Q: What does PBE give for zinc-blende GaN (F-43m)?
A: The V/N is 12 A^3/atom.
As measured, GaN (P63mc) has a volume of 11.52 Å³/atom (diffraction).

Q: What does PBEsol give for tetragonal Co<sub>2</sub>PtAl (I4/mmm)?
A: The V/N is 12 A^3/atom.

Task: estimate the PBE+D3(BJ) result for orthorhombic BaZrTe<sub>6</sub> (Amm2).
Answer: V/N 30 A^3/atom

Q: What does PBEsol give for Au6CdZrSe4S2 (P1)?
A: The V/N is 23 A^3/atom.

Q: What does rev-vdW-DF2 give for orthorhombic GeS?
A: The V/N is 21 A^3/atom.
In experiments on it, the volume is 20.48 Å³/atom (diffraction).

Q: What does r2SCAN+rVV10 give for 1T-SnSe2 (P-3m1)?
A: The V/N is 26 A^3/atom.
As measured, it has a volume of 25.74 Å³/atom (diffraction).

Task: estimate the r2SCAN+rVV10 result for SnPbGe2Se4 (Pm).
Answer: V/N 26 A^3/atom

Q: What does PBEsol give for orthorhombic Ba<sub>5</sub>CdO<sub>6</sub> (Pmmm)?
A: The V/N is 19 A^3/atom.

Task: estimate the r2SCAN+D3(BJ)-ATM result for rock-salt ZrC.
Answer: V/N 13 A^3/atom
In the lab, it shows a volume of 12.98 Å³/atom (298 K, diffraction).

Task: estimate the MACE-MPA-0 (machine-learned potential) result for CuO (P63mc) (remark: doubtful: it relaxed to a cell whose proportions differ from the given one's by over 8%).
Answer: V/N 12 A^3/atom
In the lab, CuO (C2/c) shows a volume of 10.13 Å³/atom (diffraction).

Q: What does PBEsol give for orthorhombic Na<sub>2</sub>MgCl<sub>4</sub> (Pbam)?
A: The V/N is 22 A^3/atom.

Q: What does WC give for tetragonal AgInI<sub>2</sub> (I4/mcm)?
A: The V/N is 31 A^3/atom.

Task: estimate the MACE-MPA-0 (machine-learned potential) result for orthorhombic HfZrTi<sub>2</sub>NbN<sub>5</sub> (Imm2).
Answer: V/N 11 A^3/atom

Q: What does LDA give for cubic Al<sub>3</sub>Co (Pm-3m)?
A: The V/N is 13 A^3/atom.

Q: What does LDA give for Zn2TiSnO6 (R3)?
A: The V/N is 11 A^3/atom.

Q: What does PBEsol give for cubic C (Fd-3m)?
A: The V/N is 6 A^3/atom.
Experimentally, it has a volume of 5.67 Å³/atom (323 K, diffraction).

Task: estimate the PET-OMat-S (machine-learned potential) result for cubic GeSb (Fm-3m).
Answer: V/N 25 A^3/atom

Q: What does PBEsol give for tetragonal ordered MgScIn<sub>0.5</sub>Ga<sub>0.5</sub>C<sub>2</sub> (I-42m)?
A: The V/N is 15 A^3/atom.

Task: estimate the PET-OMat-S (machine-learned potential) result for MgLaAuAl (F-43m).
Answer: V/N 23 A^3/atom

Task: estimate the PBEsol result for rhombohedral Mo<sub>3</sub>Ru<sub>3</sub>Co (R3m).
Answer: V/N 14 A^3/atom

Q: What does PBEsol give for orthorhombic LaNdZr<sub>2</sub>O<sub>7</sub> (Imma)?
A: The V/N is 14 A^3/atom.

Task: estimate the PBE result for monoclinic Sc<sub>4</sub>GaAlN<sub>6</sub> (C2/m).
Answer: V/N 11 A^3/atom

Q: What does PBE give for cubic Y<sub>4</sub>NiPt<sub>3</sub>Sb<sub>4</sub> (P-43m)?
A: The V/N is 24 A^3/atom.

Task: estimate the PBE+D3(BJ) result for trigonal ordered Ga<sub>0.5</sub>Al<sub>0.5</sub>Te (P3m1).
Answer: V/N 30 A^3/atom